DFT results

## B20 CoGe (space group P2_13), (001)-oriented surface, film 7.0 angstroms in thickness
PBE+rVV10L results
remark: doubtful: it includes the strain energy of another functional's geometry
E_surf: 1.59 J/m2

## MoVS4 (space group Pmma), freestanding sheet, 2-layer-thick film
DFT-LDA results
E_vac − E_F: 6.12 eV

## shcherbinaite (V2O5), (010)-oriented surface, film 5.8 angstroms in thickness
DFT (PBEsol) results
calculated band gap E_g: 1.47 eV
observed: bulk V2O5 (orthorhombic alpha-V2O5, Pmmn): optical gap 2.47 eV (powder, UV-Vis absorption)

## Ir2ZnSi2 (space group P-3m1), (0001) surface, 5.5 Å film
PET-MAD-S 1.6 (machine-learned potential) results
E_surf: 1.39 J/m2

## Zn2PI (space group R3m), (11-20)-oriented surface, film 8.1 angstroms in thickness
DFT (PBEsol) results
E_surf: 0.33 J/m2

## TiCrSb2, (10-10) thin film, roughly 14 Å in thickness, outermost Sb sites occupied by Bi
r2SCAN meta-GGA results
remark: doubtful
near-Fermi-level density of states (DOS, window half-width ≈ 0.2 eV): 0.426 states/eV per atom
DOS spin polarization near E_F: -33.52 %
max. atomic spin moment m_s: 3.255 Bohr magnetons

## Cd2SeS (space group Pmn2_1), (100)-oriented surface, film 6.4 angstroms in thickness
revTPSS results
calculated minimum vertical band gap: 1.797 eV

## VNbCN (space group P3m1), neutral Nb vacancy defect (Va_Nb), -1.5% biaxial (0001) strain, 36-atom supercell, elemental reference states
SevenNet-l3i5 (machine-learned potential) results
energy of formation: 2.00 eV